DFT results

Formula  Symmetry  Functional  Volume [Å³/atom]  measured
LiMg$_4$AlV$_4$O$_{10}$  P$\bar{1}$  r2SCAN+U  9.4  -
Sr2MgWO6  I4/m  r2SCAN+rVV10  12.2  -
Al$_5$C$_3$N  P6$_3$/mmc  r2SCAN  11.1  Al5C3N (P63mc): volume 11.22 Å³/atom (diffraction)
CoTi$_2$O$_2$(PO$_4$)$_2$  P2$_1$/c  r2SCAN+U  11.6  -
RhHg$_2$  P4/mmm  r2SCAN+rVV10  20.9  volume 20.70 Å³/atom (diffraction)
Bi2MgO6  P321  r2SCAN  12.3  -
Ba$_2$Sc$_2$O$_5$  Pc  r2SCAN  16.1  -
Dy$_5$Cr(BO$_3$)$_6$  P$\bar{3}$  r2SCAN  11.3  -
NaIrSeS  P3m1  r2SCAN+rVV10  19.0  -
NbSbO$_5$  P2$_1$/c  PBEsol  11.9  -
Hf2O3Se  P4/nmm  r2SCAN+rVV10  12.7  -
Sb$_2$SiO$_5$  Cmc2$_1$  HSEsol  22.4  -